Computed values

## Cu3Sc3SiSe8 (P-4), -2.4% biaxial strain in the (001) plane
HSE06 results
remark: without LO-TO splitting
highest optical phonon frequency at Γ: 419 1/cm

## hexagonal gallium(II) sulfide, uniaxial [0001] strain of +1.5%
r2SCAN+D4 results
theoretical energy gap: 2.06 eV
lab value: unstrained GaS (P63/mmc): band gap = 2.5 eV

## nickel monosilicide (C2/m, monoclinic)
r²SCAN results
volume per atom: 12.4 Å3/atom
lab value: NiSi (Pnma): volume = 12.09 Å³/atom (diffraction)

## NbTa$_4$Mo (P3m1, trigonal)
PBEsol results
electronic density of states near the Fermi level (within about 0.2 eV): 1.111 states/eV per atom
G$_{VRH}$: 65.36 GPa
E$_{VRH}$: 178.0 GPa
c$_{11}$: 295.3 GPa
c$_{12}$: 175.2 GPa
c$_{13}$: 173.2 GPa

## KAgF$_6$ (R-3m, rhombohedral), under 1.5 GPa
LDA results
theoretical E$_g$ (direct): 1.429 eV

## Ra$_3$SrS$_4$ (Cmmm, orthorhombic)
PET-MAD-S 1.6 (machine-learned potential) results
K$_0$: 49 GPa

## InSbTe$_4$ (C2/m, monoclinic)
SevenNet-l3i5 (machine-learned potential) results
volume per atom: 31.9 Å3/atom

## Zr$_3$ScCd$_4$ (I4mm, tetragonal)
PBEsol results
K$_0$: 85 GPa

## Cu$_2$SiTe$_3$ (Cmc2$_1$, orthorhombic)
r²SCAN results
K$_0$: 58 GPa

## MgInBr2Cl (P4/mmm), +2% uniaxial strain along [110]
PBEsol results
remark: without LO-TO splitting
highest optical phonon frequency at Γ: 348 1/cm

## SrTl$_2$O$_2$ (R-3m, rhombohedral)
OFR2 results
remark: doubtful: it includes the strain energy of another functional's geometry
formation enthalpy: -1.55 eV atom⁻¹

## Zn (R-3m)
LDA results
electronic density of states near the Fermi level (within about 0.2 eV): 0.270 states/eV per atom
mean Fermi speed: 13.11 10⁵ m/s

## In$_2$GeO (I-42d, tetragonal)
SCAN results
remark: doubtful: it includes the strain energy of another functional's geometry
formation enthalpy: -0.56 eV atom⁻¹

## zinc-blende mercury sulfide, uniaxial [001] strain of -0.5%
r²SCAN results
softest optical mode frequency at q = 0 (negative if unstable): 156.7 1/cm

## Hg$_2$Sn$_2$BiAs$_3$ (C2, monoclinic)
r²SCAN results
volume per atom: 30.5 Å3/atom

## ZnCdH$_2$O$_2$F$_2$ (Pm, monoclinic)
HSE06 results
theoretical E$_g$ (direct): 4.193 eV

## CaHfAu2 (P4/mmm)
HSE06 results
softest optical mode frequency at q = 0 (negative if unstable): 66.52 1/cm

## AlB4N5 (R3m), +1% biaxial strain in the (0001) plane
r²SCAN results
a: 2.699 Å
unit-cell edge length c: 32.79 Å
ρ$_{calc}$: 3.379 g/cc
avg. NN distance r$_{NN}$: 1.570 Å
min. Al–1NN distance: 1.747 Å
maximum first-shell bond length around aluminum: 1.881 Å

## Ti$_4$Bi$_2$Sb$_5$As (Amm2, orthorhombic), (010) biaxial strain, ε = +1.2%
LDA results
volume per atom: 21.1 Å3/atom

## Ti2SnN (R-3m)
HSE06 results
formation enthalpy: -1.09 eV atom⁻¹

## TiIn$_3$N$_4$ (Pm, monoclinic)
r2SCAN-L results
theoretical energy gap: 0.00 eV

## Ru3PtAl4 (Pmmm)
HSE06 results
remark: without LO-TO splitting
highest optical phonon frequency at Γ: 359 1/cm

## Mg2NiCu3 (R-3m), on the lattice of Mg2IrCu3
r²SCAN results
remark: doubtful: two programs disagree under PBEsol
product of resistivity and electron mean free path along the c direction: 26.56 10⁻¹⁶ Ω m²

## CsCl-type PdAl
MEAM (force field) results
remark: without LO-TO splitting
highest optical phonon frequency at Γ: 258 1/cm

## CaRhAl (P-62m, hexagonal)
r2SCAN+SOC results
formation enthalpy: -0.65 eV atom⁻¹

## CdInPS (R3m, rhombohedral)
PBEsol results
remark: without LO-TO splitting
highest optical phonon frequency at Γ: 313 1/cm

## Ga7P3As3Sb (R3m)
PBEsol results
remark: without LO-TO splitting
highest optical phonon frequency at Γ: 363 1/cm

## LaNaOSe (P4/nmm, tetragonal)
r2SCAN+D3(BJ) results
formation enthalpy: -2.59 eV atom⁻¹

## Al$_4$NP$_3$ (P-4m2, tetragonal)
HSE06 results
theoretical E$_g$ (direct): 1.837 eV

## BeSnPAs (Cc)
B3PW91 results
volume per atom: 21.0 Å3/atom

## ScTiP$_2$ (I4$_1$/amd, tetragonal)
r²SCAN results
ρ$_{ab}$ (phonon-limited, 300 K): 35.07 μΩ·cm
c-axis ρ$_e$-ph at 300 K: 51.56 μΩ·cm
λ: 0.447
electron mean free path at 300 K: 4.129 nm

## ReRh$_2$ (Cmcm, orthorhombic), (010) biaxial strain, ε = -2%
r2SCAN+SOC results
electronic density of states near the Fermi level (within about 0.2 eV): 0.591 states/eV per atom
strain energy per atom: 24.31 meV/atom
mean in-plane stress σ$_∥$ (positive = tensile): -14.57 GPa